fcc La (space group Fm-3m, No. 225) was studied in PET-OMat-S (machine-learned potential), where its mean atomic volume equals 36.6 A^3/atom. As measured, La (Fm-3m) has a volume of 37.30 Å³/atom (diffraction).
Within DFT (PBE), Zn3Ga2GeO8 (space group Cm) is found to have a mean atomic volume of 11.2 A^3/atom.
GaS2Tl (space group P3m1, No. 156) was studied in PET-MAD-S 1.6+D3(BJ) (machine-learned potential), where its mean atomic volume equals 24.2 A^3/atom.
Within MACE-MPA-0 (machine-learned potential), CdN2RbY (space group P222, No. 16) is found to have a mean atomic volume of 25.1 A^3/atom.
CoTc3 (space group Pm-3m, No. 221) was studied in MACE-MPA-0 (machine-learned potential), where its mean atomic volume equals 13.5 A^3/atom.
Within MACE-MPA-0+D3(BJ) (machine-learned potential), GaInSe2 (space group Cm, No. 8) is found to have a mean atomic volume of 27.3 A^3/atom.
Ca2IP (space group R-3m, No. 166) was studied in DFT (PBE), where its mean atomic volume equals 30.0 A^3/atom. In experiments on it, the volume is 29.75 Å³/atom (diffraction).
Within GFN1-xTB (tight binding), PbGe9 (space group Cm) is found to have a mean atomic volume of 25.9 A^3/atom.
Ni2PdPtSi4 (space group Pm, No. 6) was studied in PET-OMat-S (machine-learned potential), where its mean atomic volume equals 13.6 A^3/atom.
Within DFT (PBE), chalcopyrite-type P2SiZn is found to have a mean atomic volume of 19.3 A^3/atom.
Within DFT (PBE), SnSb (space group I-4m2) is found to have a mean atomic volume of 29.9 A^3/atom. Experimentally, SnSb (Fm-3m) has a volume of 28.79 Å³/atom (diffraction).
Si2GeC (space group I212121) was studied in SCAN, where its mean atomic volume equals 15.3 A^3/atom.
Ge5SSeTe3 (space group Cm) was studied in DFT (PBE), where its mean atomic volume equals 25.7 A^3/atom.
Within SevenNet-0 (machine-learned potential), ZrNiGe2 (space group Pmn21) is found to have a mean atomic volume of 16.6 A^3/atom.
S2V (space group P42/mnm, No. 136) was studied in SevenNet-l3i5 (machine-learned potential), where its mean atomic volume equals 17.2 A^3/atom.
C5Hf2NbTa2 (space group Imm2, No. 44) was studied in DFT (PBEsol), where its mean atomic volume equals 11.5 A^3/atom.